First-principles data

Formula & Symmetry & System & experimental value & Method & Result \\
\hline
Cd4 Mg1 S5 & I-4 & - & - & PBEsol & mean atomic volume 24.4 A^3/atom \\
rhombohedral cesium triiodogermanate & - & - & volume 42.79 Å³/atom (293 K, diffraction) & PET-OMat-S (machine-learned potential) & mean atomic volume 46.2 A^3/atom \\
Heusler TiNi2In & - & - & - & rev-vdW-DF2 & density of electronic states g(E) within roughly 0.2 eV on either side of the Fermi level 0.890 states/eV per atom; Fermi-surface average of v_F 2.846 10⁵ m/s \\
Hf1 O3 Zn1 & R3c & +1% biaxial strain parallel to (11-20) & - & PBEsol & direction-averaged hole mass m_h (harmonic mean) 2.048 mₑ \\